formula; space group; case; functional; cell volume per atom [Å^3/atom]; expt.
monoclinic YFeSi₂; P2₁/m; -; r2SCAN; 16.3; -
orthorhombic SrPdCu; Pnma; -; r2SCAN; 21.2; -
tetragonal EuNiIn₅; P4/mmm; -; BEEF-vdW; 24.5; -
monoclinic Na₂YSn(PO₄)₃; Cc; -; HSE06; 13.8; -
tetragonal KN₃; -; -; r2SCAN; 16.3; volume = 16.62 Å³/atom (diffraction)
Y16Si48N; P4mm; no spin; r2SCAN; 17.5; -
cubic V; Im3̄m; spin polarisation off; r2SCAN; 13.3; V (Im-3m): volume = 13.88 Å³/atom (diffraction)
monoclinic Hf₂CoP; P2₁/m; -; PBEsol; 15.7; -
Bi7Ge8TaTe20; Cm; -; r²SCAN+rVV10; 30.9; -
orthorhombic NiBeP; Pnma; -; r2SCAN; 11.4; -
CuIn24As7Se48; P1; -; r²SCAN+rVV10; 27.2; -
dehydroxylated pyrophyllite (Al₂Si₄O₁₁); P1̄; -; r²SCAN+D4; 12.8; volume = 13.02 Å³/atom (diffraction)
tetragonal NaIn₃As₂Se₂; P4̄m2; -; r²SCAN+rVV10; 29.2; -
ilmenite-type ZnSnO3; R-3; -; r²SCAN+rVV10; 11.3; -
orthorhombic Sr₂Nb₂O₇; Cmc2₁; -; r2SCAN; 13.9; volume = 13.58 Å³/atom (diffraction)
orthorhombic LuCoSn; Pnma; -; r²SCAN+rVV10; 19.5; -
tetragonal Fe₅Ni₄; I4/mmm; -; r2SCAN; 11.3; -
monoclinic Fe₅Co₂; C2/m; -; r2SCAN; 11.5; -
rhombohedral La₂Pt₆Sn; R3̄m; spin polarisation off; r2SCAN; 19.9; -
orthorhombic TiCu₃Ag; Pnma; spin polarisation off; r2SCAN; 13.5; -
Cu8Hg3WSi4Te8Se8; P1; -; r²SCANh; 24.9; -
rhombohedral CoSc₇Br₁₂; R3̄; -; r²SCAN+rVV10; 26.2; -
tetragonal CaLa₂S₄; I4̄2d; -; r2SCAN; 23.6; -
trigonal KNb₁₂S₁₆; P3̄; spin polarisation off; r2SCAN; 19.0; -
Cu2BeSiTe4; I-42m; -; r²SCAN+rVV10; 24.8; -
cubic WPt; Fd3̄m; -; r2SCAN; 15.4; -
orthorhombic Ta₂NiS₅; Cmcm; -; r²SCAN+rVV10; 19.7; -
cubic Zr₃NbO; Pm3̄m; -; r2SCAN; 18.1; -
monoclinic MgSbF₅; C2/c; -; r²SCAN+rVV10; 13.9; -
orthorhombic SrSi₂; Pnma; -; r²SCAN+rVV10; 25.5; SrSi2 (P4332): volume = 23.04 Å³/atom (diffraction)
orthorhombic La₄PdSi₃; Pmm2; -; r2SCAN; 26.1; -
orthorhombic TbAgGa₂; Cmcm; -; r2SCAN; 19.3; -